Formula & Symmetry & System & experiment & Method & Remark & E_vac − E_F [eV] \\
\hline
TiMoPt2Ni2 & Cm & (010) face, 4.1 Å thin film & - & DFT (LDA) & - & 4.5 \\
CsRbPt3S4 & Fmm2 & (110) surface, 8.3 Å film & - & DFT-PBEsol & - & 4.3 \\
MnP-type WP & Pnma & (001) face, 12.5 Å thin film & - & vdW-DF-cx & - & 5.0 \\
VSiC2 & R3m & (11-20) face, 9.3 Å thin film & - & DFT-PBEsol & - & 4.5 \\
rock salt CdO & - & (001) face, 18.8 Å thin film & - & DFT (LDA) & doubtful & 5.2 \\
Hf2ZrCN & R3m & (11-20) face, 8.1 Å thin film & - & DFT-r2SCAN & - & 3.4 \\
Zr4S4Te3Se & - & sheet & - & DFT-PBEsol & - & 5.2 \\
MgCdZn2O4 & Amm2 & (010) face, 11.8 Å thin film & - & DFT-PBEsol & - & 5.5 \\
NiCuAl & F-43m & (110) face, 7.9 Å thin film & - & DFT (LDA) & - & 4.6 \\
AlBAs2 & C2/m & (110) face, 10.5 Å thin film & - & DFT (LDA) & - & 5.0 \\
MnPS3 & C2/m & freestanding sheet, number of layers: 1 & MnPS3 (layered MPS3 structure, C2/m): work function 5.45 eV (few layers, 13 layers, (001) face, ARPES secondary electron cutoff) & DFT (LDA) & not the ground state & 5.4 \\
WC & P6_3/mmc & (10-10) face, 12.6 Å thin film & WC (P-6m2): work function 4.3 eV & DFT-PBE & - & 4.6 \\